Computed values

crystal & space group & method & remark & result & measured \\
\hline
(010) FeBeF$_4$ surface & Cmcm, orthorhombic & r²SCAN+rVV10 & - & surface energy 0.63 J/m² & - \\
monocalcium aluminate (CaAl$_2$O$_4$) & P6$_3$mc, hexagonal & DFT-r2SCAN & - & bulk modulus 48 GPa & - \\
Sb$_2$OTe$_2$ & R$\bar{3}$m, rhombohedral & r²SCAN+D4 & - & energy of formation -0.28 eV per atom & - \\
Lu$_3$O$_4$F & C2/m, monoclinic & DFT-r2SCAN & - & shear modulus 66 GPa; Young's modulus 173 GPa & - \\
(102) Ge$_3$SiS$_8$ surface & P$\bar{4}$m2, tetragonal & r²SCAN+rVV10 & - & surface energy 0.58 J/m² & - \\
CrB-type molybdenum monoboride & - & DFT-PBEsol & - & volume 10.2 Å³ per atom & MoB (I41/amd): volume = 10.23 Å³/atom (diffraction) \\
V$_3$InO$_9$ & C2/c, monoclinic & r²SCAN+U & - & density 3.14 g/cm³; energy above competing phases 3 meV/atom & - \\
tetragonal Sr$_2$LaBiAlO$_4$ & P4/nmm, tetragonal & DFT-r2SCAN & - & energy of formation -2.86 eV per atom & - \\
tetragonal Ag$_2$BeSiS$_4$ & I-4, no. 82 & DFT-r2SCAN & - & lattice thermal conductivity in its best direction at 300 K by the Boltzmann equation in r2SCAN 1.48 W/(m K) & - \\
BeGa2SnN4 & I-42m & r²SCAN+rVV10 & - & density 6.04 g/cm³; energy above competing phases 22 meV/atom; cohesive energy 4.68 eV/atom & - \\
silver sulphide (Ag$_2$S) & Pn$\bar{3}$m, cubic & r²SCAN+rVV10 & - & density 5.34 g/cm³; energy above competing phases 105 meV/atom; cohesive energy 3.14 eV/atom & Ag2S (P21/c): cohesive energy = 3.03 eV per atom (heats of formation); Ag2S (acanthite, P21/c): density = 7.2 g/cm³ \\
(100) Sn$_4$Pt$_4$TiHf$_3$ surface & P$\bar{4}$3m, cubic & DFT-r2SCAN & may be polar & surface energy 1.99 J/m² & - \\